DFT results

stannite Cu2CdGeSe4 by DFT-r2SCAN -> average volume per atom 23.1 A^3/atom
Ti2Cu5Ni5 [Pmmm], 1 + 1 superlattice by DFT-r2SCAN -> DOS near EF (about ±0.4 eV) 0.534 states/eV per atom
rhombohedral CdInSbSe [#160] by DFT (LDA) -> theoretical band gap Eg 0.00 eV
Mg3Cd3SeSTe4 [Cm], 1 + 1 superlattice by DFT-PBEsol -> electron effective mass 0.12 m_0
rhombohedral BaCa2Zn2Cd2 [#166] by PET-MAD-S 1.6 (machine-learned potential) -> average volume per atom 30.3 A^3/atom
orthorhombic NaAgCu2Zr2S6 [#38], 1 + 1 superlattice by DFT-r2SCAN -> E_form -1.20 eV/atom
tetragonal La2Au8InAg [#115], 2 + 2 superlattice by PET-OMat-S (machine-learned potential) -> E_form -0.51 eV/atom
XA-type Fe2NiAl by DFT-PBEsol -> net spin moment 1.16 Bohr magnetons per atom; vs measured: saturation moment per atom = 1.115 μB (inverse Heusler, Hg2CuTi type, SQUID magnetometry)
trigonal ordered RbZnAs0.5P0.5 [#164], 2 + 2 superlattice by DFT-r2SCAN -> ΘD (elastic) 277.8 K
Ag2In2SeSTe2 [R3m], 1 + 1 superlattice by DFT (LDA) (remark: doubtful: it includes the strain energy of another functional's geometry) -> E_form -0.17 eV/atom
tetragonal Cs2CaMgSb2 [#115] by PET-OMat-S (machine-learned potential) -> bulk modulus K 17 GPa
orthorhombic Fe3Co3Pt2 [#25], 1 + 1 superlattice by DFT-PBEsol -> ρ 12.74 g/cm^3, average nearest-neighbor distance ⟨dNN⟩ 2.518 angstrom, lattice parameter a 4.155 angstrom, lattice parameter b 5.139 angstrom, unit-cell parameter c 4.483 angstrom, avg. distance from Co to its 12 NNs 2.564 angstrom